Computed values

At the DFT (PBE) level, TiSi (#65) (+2.25% biaxial strain in the (001) plane, other dimensions held) (remark: without LO-TO splitting) shows a highest phonon wavenumber at q = 0 (without LO–TO splitting) of 329 cm⁻¹.
At the DFT-LDA level, Be5CdO6 (Cm) shows a theoretical density of 4.346 g/cm³, an average distance from each atom to its closest neighbor of 1.639 Å, a length of lattice vector a of 9.926 Å, a unit-cell parameter b of 2.741 Å, a c-axis length of 7.614 Å and a lattice angle β of the conventional cell of 110.8 deg.
According to BLYP, LiAgB2Si2 (P-3m1) (at 1.5 GPa) has a mean atomic volume of 14.3 Å³/atom.
According to HSE06@PBE, SiGe (P3m1) (+0.75% shear strain between [1-100] and [0001]) (remark: doubtful: the k-points may have missed a band edge, or a crossing of bands) has a theoretical bandgap energy of 0.87 eV. In experiments on Si0.5Ge0.5 (alloy, amorphous), the optical gap is 1.43 eV (film, hydrogenated a-Si,Ge:H, about 50 at.% Ge, magnetron sputtered, Tauc plot).
At the MACE-MPA-0+D3(BJ) (machine-learned potential) level, Zr3SiO8 (#38) shows a formation energy of -3.21 eV per atom.
According to WC, MnNi (#166) (remark: not the ground state; doubtful) has a mean atomic volume of 10.3 Å³/atom. In experiments on MnNi (P4/mmm), the volume is 11.89 Å³/atom (diffraction).
According to PBE+U, a 2D sheet of MnBi2Te4 has a CBM depth below vacuum of 3.90 eV.
According to DFT-LDA, a sheet of HfSnS4 has an average distance from each atom to its closest neighbor of 2.519 Å, a z_max − z_min of the atomic positions of 2.907 Å, a length of lattice vector a of 3.579 Å, a unit-cell parameter b of 6.289 Å and an average of the 6 shortest interatomic distances from the Hf site of 2.528 Å.
At the DFT (PBE) level, NaCl-type InAs shows a density of states N(E) averaged over approximately E_F ± 0.2 eV of 0.611 states/eV per atom and a mean Fermi speed of 7.960 10⁵ m/s.
At the PET-OMat-S (machine-learned potential) level, Ru2Ni2Cu3Al7 (#99) shows a Hill shear modulus of 70.08 GPa, an E_VRH of 181.5 GPa, an elastic constant C11 of 205.4 GPa, an elastic constant C12 of 119.6 GPa, an elastic constant C13 of 115.9 GPa and an elastic constant C33 of 215.1 GPa.
At the HSE06@PBE level, SiGe5N8 (I-4) shows a theoretical lowest direct bandgap of 3.493 eV.
At the SevenNet-0 (machine-learned potential) level, W (Im-3m) shows a mean atomic volume of 16.2 Å³/atom. In the lab, W (Im-3m) shows a volume of 15.85 Å³/atom (diffraction).